DFT results

Crystal	Space group	Theory	Volume per atom [Å³/atom]	measured
Ca3SiBr2	Immm	DFT-r2SCAN	29.0	-
ScMg2SbO6	R3	DFT-HSE06	10.9	-
1201-type CuSr2TlO5	-	DFT-r2SCAN	13.6	-
PdV2C	P63/mmc	DFT-r2SCAN	11.7	-
cubic AlLiK2F6	Fm-3m	DFT-r2SCAN	11.9	volume = 12.06 Å³/atom (diffraction)
Rh2O3(II)-type aluminum oxide	-	r2SCANh	8.2	Al2O3 (R-3c): volume = 8.47 Å³/atom (diffraction)
LiRbP2O6	Fdd2	DFT-r2SCAN	14.4	volume = 14.33 Å³/atom (296 K, diffraction)
Sn2CdBeP4	I-4	r2SCAN+rVV10	22.3	-